Computed values

formula	space group	system	functional	remark	result	experimental value
MgLaNi2Ga2	P-3m1, No. 164	+2.4% equibiaxial strain in (0001), other strain components zero	PBEsol+DMFT	-	largest lasting moment of a d shell in the paramagnet 0.065 μB; largest instantaneous moment of a d shell 0.975 μB; mass enhancement of the quasiparticles 1.167	-
potassium tellurate (K2TeO4)	I4/mmm, No. 139	lattice fixed to that of Rb2TeO4	r2SCAN	-	elastic Debye temperature 354.7 K	-
Fe2V2O7	C2/c, No. 15	-	r2SCAN	-	density 3.737 g/cm³; mean distance to the nearest neighbour 1.759 Å; lattice constant a 7.348 Å; lattice constant b 8.149 Å; lattice constant c 10.25 Å; β of the conventional cell 109.5 °	-
silver dicyanamide (AgC2N3)	Pnma, No. 62	(001)-plane biaxial strain: -3%	PBEsol	-	volume 14.8 Å³/atom	unstrained AgC2N3 (Pnma): volume = 14.53 Å³/atom (diffraction)
Pd5AuCd2	I4/mmm	-	SevenNet-l3i5 (machine-learned potential)	without LO-TO splitting	highest zone-center phonon frequency 181 cm-1	-
Ag5F4Cl	I4/m, No. 87	-	HSE06	-	calculated smallest direct gap 1.974 eV	-
ordered Mg0.5Zn0.5Se	P3m1, No. 156	-	PET-MAD-S 1.6 (machine-learned potential)	-	formation energy -1.15 eV/atom	-
Ir5Ni	Pm, No. 6	P = 4 GPa	vdW-DF-cx	-	density of states within about 0.2 eV of the Fermi level 1.298 states/eV per atom	-
Pb4Zn2Se5Te	P3m1, No. 156	-	PET-MAD-S 1.6 (machine-learned potential)	-	volume 33.5 Å³/atom	-
Fr2NiF6	Fm-3m, No. 225	(001)-plane biaxial strain: +0.75%	DSH	-	calculated band gap 8.14 eV	-
TiNiGe4	F222	-	MS1	-	density of states within about 0.2 eV of the Fermi level 0.510 states/eV per atom	-
Ga2In2P3As	Cc	-	HSE06	-	density 4.743 g/cm³; mean distance to the nearest neighbour 2.431 Å; lattice constant a 14.00 Å; lattice constant b 8.113 Å; lattice constant c 8.103 Å; β of the conventional cell 125.2 °	-